| compound | space group | system | theory | remark | result | experiment |
|---|---|---|---|---|---|---|
| cubic barium stannate | - | +1% uniaxial deformation along [001], cell otherwise fixed | GLLB-SC | - | electron effective mass m* 0.22 m_0 | BaSnO3 (Pm-3m): electron mass 0.35 m_e (film, 9e+19 carriers per cm³, La-doped, heteroepitaxial on SrTiO3, IR spectroscopy) |
| WNbMo$_2$ | P2/m | constrained to the TaNbMo$_2$ lattice | DFT-r2SCAN | - | density of states N(E) averaged over approximately E$_F$ ± 0.2 eV 0.420 states/eV per atom; average band velocity magnitude at E$_F$ 7.712 10⁵ m/s | - |
| TaW4 | C2/m | +2.4% biaxial strain in the (001) plane, other dimensions held | DFT-PBE | - | calculated band gap 0.00 eV | - |
| SrHfRu$_4$Si$_4$ | C2/m | biaxial ε$_∥$ = +0.8%, (010) plane | DFT-r2SCAN | - | calculated band gap 0.00 eV | - |
| ThCr2Si2-type BaCo$_2$As$_2$ | I4/mmm | - | DFT-PBE | - | net magnetization 0.20 μB/atom | - |
| In$_3$Ga$_2$AlP$_6$ | P3m1 | - | PET-OMat-S+D3(BJ) (machine-learned potential) | - | Voigt–Reuss–Hill shear modulus 36.62 GPa; isotropic Young's modulus in the Voigt–Reuss–Hill (VRH) scheme 93.91 GPa; elastic constant C$_{11}$ 121.6 GPa; elastic constant C$_{12}$ 49.96 GPa; elastic constant C$_{13}$ 38.13 GPa; elastic constant C$_{33}$ 152.3 GPa | - |
| Ta$_3$CN$_2$ | Cm | - | DFT-PBEsol | - | cell volume per atom 11.5 Å3/atom | - |
| wurtzite SiGe | P6$_3$mc | biaxial ε$_∥$ = +3.6%, (0001) plane | DFT-HSE06 | - | calculated band gap 0.44 eV | Si0.5Ge0.5 (alloy, amorphous): optical gap 1.43 eV (film, hydrogenated a-Si,Ge:H, about 50 at.% Ge, magnetron sputtered, Tauc plot) |
| Mg$_5$Al | P2/m | - | DFT-PBE | - | formation energy per atom 0.01 eV atom⁻¹ | - |
| cubic aluminum nitride | F-43m | biaxial ε$_∥$ = +2%, (111) plane | PBE+D3(BJ)-ATM | without LO-TO splitting | ω$_{max}$(Γ) 637 1/cm | AlN (F-43m): highest zone-centre phonon 646 cm⁻¹ (film, infrared spectroscopic ellipsometry) |
| nickel monosilicide | Pmmn | biaxial ε$_∥$ = -2.4%, (100) plane | SCAN | - | density of states N(E) averaged over approximately E$_F$ ± 0.2 eV 0.262 states/eV per atom; average band velocity magnitude at E$_F$ 6.019 10⁵ m/s | - |
| GaAlPSb | P3m1 | constrained to the GaAlAsSb lattice | DFT-PBE | - | elastic constant C$_{44}$ 27.42 GPa | - |
| FePtSb | P-62m | - | AM05 | doubtful: it includes the strain energy of another functional's geometry | formation energy per atom 0.22 eV atom⁻¹ | - |
| MnZn | Pm-3m | - | DFT-r2SCAN | - | density of states N(E) averaged over approximately E$_F$ ± 0.2 eV 0.473 states/eV per atom; spin polarisation near the Fermi level -41.28 %; maximum site-projected spin moment 3.876 Bohr magnetons | Mn0.50Zn0.50 (alloy, β1, CsCl type, Pm-3m): ordered moment 3.4 μB (for Mn, canted, total Mn moment, neutron diffraction) |
| PbSi$_4$C$_5$ | I-4m2 | - | PET-OMat-S (machine-learned potential) | - | lowest zone-center optical phonon frequency (negative if imaginary) 105.6 1/cm | - |
| CdSiN$_2$ | R3m | constrained to the ZnSiN$_2$ lattice | DFT-HSE06 | - | calculated band gap 1.27 eV | - |
| CuInI$_4$ | R-3m | - | PBE+rVV10L | - | density of states N(E) averaged over approximately E$_F$ ± 0.4 eV 0.770 states/eV per atom | - |
| Gd$_3$Ga$_2$Al$_{10}$ | Imm2 | - | PBE+U | - | cell volume per atom 20.3 Å3/atom | - |
| In$_7$GaTe$_4$Se$_4$ | Pm | uniaxially strained by +2% along [100] | rev-vdW-DF2 | - | E$_{strain}$ 1.772 meV atom⁻¹; uniaxial tensile stress (negative in compression) 0.883 GPa | - |
| Ge$_3$SiO$_8$ | C2/m | uniaxially strained by -1.6% along [100] | DFT-PBEsol | - | a-axis length 8.570 Å; lattice constant b 5.680 Å; c lattice constant 4.404 Å; mass density 5.793 g/cc; mean nearest-neighbour (NN) spacing 1.823 Å; shortest Si–neighbor distance in the first coordination shell 1.784 Å | - |
| ZnSnO$_2$ | P4/nmm | - | PBE+D3(BJ) | without LO-TO splitting | ω$_{max}$(Γ) 526 1/cm | - |
| Mo$_2$SSe$_3$ | - | two-dimensional structure, isotropic in-plane strain of +2.25% | PBE+rVV10L | doubtful | ionization energy 5.39 eV | - |
| CdHgSSe | R3m | uniaxially strained by -1.5% along [0001] | DFT-PBEsol | - | lowest zone-center optical phonon frequency (negative if imaginary) 26.86 1/cm | - |
| KLaRu$_2$O$_6$ | P4/mmm | sheared by +6.75% between the [100] and [001] axes | DFT-PBE | doubtful | spin polarisation near the Fermi level 13.45 %; maximum site-projected spin moment 0.341 Bohr magnetons | - |
| rhombohedral BTO | - | - | DFT-r2SCAN | without LO-TO splitting | ω$_{max}$(Γ) 541 1/cm | highest zone-centre phonon 522 cm⁻¹ (single crystal, Raman scattering) |
| TiMn$_5$O$_8$ | C2/m | - | DFT-r2SCAN | - | net magnetization 0.41 μB/atom | - |
| thortveitite-type indium germanate | C2/m | uniaxially strained by -0.8% along [100] | DFT-PBE | - | cell volume per atom 13.4 Å3/atom | unstrained In2Ge2O7 (C2/m): volume 12.54 Å³/atom (diffraction) |
| CuIn$_5$Te$_8$ | C2 | - | DFT-PBEsol | - | cell volume per atom 33.3 Å3/atom | - |
| calcium stannate | Pm-3m | constrained to the PbSnO$_3$ lattice | GW (G0W0@PBEsol) | - | calculated band gap 2.19 eV | unstrained CaSnO3 (perovskite, Pnma): optical gap 4.44 eV |
| In3AlGa2Se6 | - | sheet | DFT-PBEsol | - | hole effective mass (harmonic mean over directions) 0.301 m_0 | - |
| CSi$_7$ | I-42m | - | DFT-r2SCAN | - | cell volume per atom 17.1 Å3/atom | - |
| HfTi$_2$VSi$_4$ | Pmmm | - | PET-OMAD-S (machine-learned potential) | - | cell volume per atom 14.6 Å3/atom | - |